Task: estimate the r²SCAN+rVV10 result for NaNi₂TeO₆ (C2).
Answer: atomic volume 13 Å³ per atom

Task: estimate the DFT (r2SCAN) result for V₂CrH₆ (Immm).
Answer: atomic volume 7 Å³ per atom

As measured, TiRh3 (Pm-3m) has a volume of 13.96 Å³/atom (diffraction).
Q: What does DFT (r2SCAN) give for TiRh₃ (Pm3̄m)?
A: The atomic volume is 14 Å³ per atom.

Task: estimate the DFT (PBE) result for Gd₂PdCd (Fm3̄m).
Answer: atomic volume 25 Å³ per atom

In the lab, BaI2 (Pnma) shows a volume of 42.18 Å³/atom (diffraction).
Task: estimate the DFT (PBE) result for BaI₂ (P4₂/mnm).
Answer: atomic volume 58 Å³ per atom

Q: What does r²SCAN+rVV10 give for MnOF (Pmn2₁)?
A: The atomic volume is 11 Å³ per atom.

Task: estimate the DFT (r2SCAN) result for Ca₂RhH₅ (I4mm).
Answer: atomic volume 12 Å³ per atom

Q: What does DFT (r2SCAN) give for Mn₂SnSb (P6₃/mmc)?
A: The atomic volume is 21 Å³ per atom.

Task: estimate the r²SCAN+D4 result for C₆N₄Cl₄ (C2/m).
Answer: atomic volume 16 Å³ per atom

Task: estimate the DFT (r2SCAN) result for NpNi₄Hg (F4̄3m).
Answer: atomic volume 14 Å³ per atom

Q: What does DFT (r2SCAN) give for K₃FeS₃ (C2/m)?
A: The atomic volume is 28 Å³ per atom.

Task: estimate the r²SCAN+U+rVV10 result for RbMnO2 (C2/m).
Answer: atomic volume 14 Å³ per atom